- Mn4GaAl in Cmmm: SCAN+rVV10 (remark: doubtful: it includes the strain energy of another functional's geometry) formation energy from the elements 0.0 eV atom⁻¹
- SrAu5 in P6/mmm, on the lattice of SrPt5: PBEsol electronic density of states near the Fermi level (within about 0.2 eV) 0.344 states/eV per atom, orientationally averaged unscreened plasma frequency 5.588 eV, in-plane Drude plasma frequency 4.583 eV, c-axis Drude plasma frequency 7.189 eV, orientationally averaged ρλ figure of merit 13.56 10⁻¹⁶ Ω m², ρ0λ within the basal plane 17.93 10⁻¹⁶ Ω m²
- In2SSe2 in Cc: WC (remark: doubtful: it includes the strain energy of another functional's geometry) formation energy from the elements -0.5 eV atom⁻¹
- Ti2Mo2CN in Imm2: optB88-vdW electronic density of states near the Fermi level (within about 0.2 eV) 0.742 states/eV per atom
- RbCoSe2 in I-4m2: PBEsol (remark: without LO-TO splitting) maximum zone-center phonon frequency (no LO-TO splitting) 315 1/cm
- β-cristobalite SiO2 in I-42d: HSE06 calculated band gap 7.7 eV; vs experiment: SiO2 (quartz, P3121): band gap = 9.0 eV (approximate)
- YAgSi in P-6m2: PBEsol formation energy from the elements -0.6 eV atom⁻¹
- BaIn2Ga2 in I4/mmm, +2.4% biaxial strain in the (110) plane: PET-MAD-S 1.6 (machine-learned potential) wavenumber of the lowest-lying optical phonon at the Brillouin zone centre (negative if imaginary) 59.32 1/cm
- Zr3C2 in R3m: PBEsol single-crystal elastic constant C33 234.9 GPa, single-crystal elastic constant C44 29.96 GPa, orientationally averaged unscreened plasma frequency 2.618 eV, in-plane Drude plasma frequency 2.973 eV, c-axis Drude plasma frequency 1.698 eV, orientationally averaged ρλ figure of merit 25.65 10⁻¹⁶ Ω m²
- KBrF in I4/mmm: r2SCAN a-axis length 3.842 Å, lattice constant c 19.37 Å, mass per unit volume 3.206 g/cm3, mean nearest-neighbour distance 2.486 Å, mean interatomic distance between potassium and its 5 nearest neighbouring atoms 2.704 Å
- AuAlSe2 in I-42d: LDA formation energy from the elements -0.4 eV atom⁻¹
- cinnabar (HgS) in P3221: rVV10 (remark: without LO-TO splitting) maximum zone-center phonon frequency (no LO-TO splitting) 309 1/cm; vs experiment: highest zone-centre phonon = 342 cm⁻¹ (Raman and infrared spectroscopy)
- BeZnGe2As4 in I-4, +0.5% uniaxial strain along [110]: WC volume per atom 21 Å^3/atom
- BaSr4N2Te2 in C2/m: PBEsol+D3 (remark: doubtful: it relaxed to a cell whose proportions differ from the given one's by over 8%) formation energy from the elements -1.2 eV atom⁻¹
- ScInS2 in P63/mmc: PET-OMAD-S (machine-learned potential) bulk elastic modulus 53 GPa
- NbNi2Cu in P4/mmm: PET-OMat-S (machine-learned potential) single-crystal elastic constant C11 256.6 GPa, single-crystal elastic constant C12 80.59 GPa, single-crystal elastic constant C13 174.0 GPa, single-crystal elastic constant C33 192.6 GPa, single-crystal elastic constant C44 82.23 GPa
- Li2HfZn3 in P4/mmm: HISS electronic density of states near the Fermi level (within about 0.4 eV) 0.367 states/eV per atom
- Sr2Au2AsPO8 in Amm2: PBEsol formation energy from the elements -1.8 eV atom⁻¹
- ZrAl2 in P6/mmm: LDA volume per atom 17 Å^3/atom
- NiCu3Ag in Cm: PBEsol calculated band gap 0.0 eV
- ZrPtGe in F-43m, -3% biaxial strain in the (001) plane: r2SCAN-L calculated band gap 1.1 eV
- luzonite-type InGa3N4: GFN1-xTB (tight binding) enthalpy of mixing ΔH_mix from the F-43m end members GaN and InN -50.88 meV atom⁻¹
- In3Ga3N5As in P3m1: HSE06 calculated band gap 0.0 eV
- Mo6AlSn in Pm-3: LAK electronic density of states near the Fermi level (within about 0.4 eV) 0.503 states/eV per atom, enthalpy of mixing ΔH_mix from the Pm-3n end members Mo3Sn and Mo3Al 3.668 meV atom⁻¹
- In3GaAlP5 in Cm: PBE0 calculated lowest direct band-gap energy E_dir 2.632 eV
- Mo2Ge in P4/nmm, on the lattice of Ti2Ge: r2SCAN (remark: without LO-TO splitting) maximum zone-center phonon frequency (no LO-TO splitting) 254 1/cm
- Hf2CN in I41/amd: r2SCAN electronic density of states near the Fermi level (within about 0.2 eV) 0.205 states/eV per atom
- SrMg2Ti2O7 in Imm2: r2SCAN a-axis length 3.960 Å, length of lattice vector b 16.52 Å, lattice constant c 4.071 Å, mass per unit volume 4.290 g/cm3, mean nearest-neighbour distance 1.979 Å
- Ca3N2 in P-3m1: HSE06 calculated lowest direct band-gap energy E_dir 2.896 eV; vs experiment: Ca3N2 (α, anti-bixbyite, Ia-3): band gap = 1.55 eV
- CaAs2O6 in C2/m: PET-MAD-S 1.6 (machine-learned potential) volume per atom 15 Å^3/atom
- ZrSnSe2Te2 in Pm: r2SCAN+D3(BJ) calculated band gap 0.0 eV
- Sc3Pb in P63/mmc: PBEsol (remark: without LO-TO splitting) maximum zone-center phonon frequency (no LO-TO splitting) 239 1/cm